## Ni2GaAl2 (space group P3m1, #156)
LDA results
E_form: -0.60 eV atom⁻¹

## TaNbC (space group P3m1, #156), neutral missing C atom (V_C), 27-atom host supercell, chemical potentials taken from the elemental phases
GGA-PBE results
formation energy E_f: 2.90 eV

## Hf2CrN3 (space group P-3m1, #164)
LDA results
average DOS within approximately ±0.4 eV of the Fermi level: 0.353 states/eV per atom
degree of spin polarisation around E_F: -7.97 %
largest on-site spin moment: 1.845 μB

## (100) Th2S3-type titanium sesquioxide surface, 11.8 Å thin film
GGA-PBE results
surface energy per unit area: 1.18 J m⁻²

## WSSe (space group P-3m1, #164)
GGA-PBE results
theoretical band gap E_g: 0.72 eV
expt.: WSSe (P3m1): optical gap 1.84 eV (film, 1 layer, photoluminescence band centre)

## (100) ZrVNi4 surface (space group C2/m, #12), 11.7 Å thin film
GGA-PBEsol results
average nearest-neighbor distance: 2.462 Å
separation of the film's two opposite outermost atomic planes: 10.17 Å
separation of the closest pair of atoms: 2.406 Å

## HfMoC (space group P3m1, #156)
RPBE results
remark: doubtful: it includes the strain energy of another functional's geometry
E_form: -0.45 eV atom⁻¹

## Mn2Co21B6 (space group Fm-3m, #225), Fe-on-Co substitution (Fe_Co) (12-fold site), 1-in-21 replacement
GGA-PBEsol results
a-axis lattice constant: 10.28 Å
average of the 12 shortest interatomic distances from the doping site: 2.470 Å
relative change in volume per atom: 0.400 %

## SnHgS2 (space group R3m)
LDA results
E_form: -0.30 eV atom⁻¹

## Pb3ZrTi2O9 (space group Pmm2), neutral O vacancy (site 5 of 6), 30-atom cell
r²SCAN results
mean outward displacement of first-shell atoms from the defect site: 0.005 Å
largest displacement of a host atom: 0.125 Å

## La3GdPt4Bi4 (space group P-43m, #215)
GGA-PBE results
magnetic moment per atom: 0.58 Bohr magnetons per atom

## As2SeS2 (space group Cm)
HSE06+D3(BJ) results
theoretical band gap E_g: 1.22 eV
expt.: As2SeS2 (amorphous): optical gap 1.79 eV (298 K, glass; edge at 15% transmission, 0.178 cm thick (absorption about 8 cm-1), optical transmission)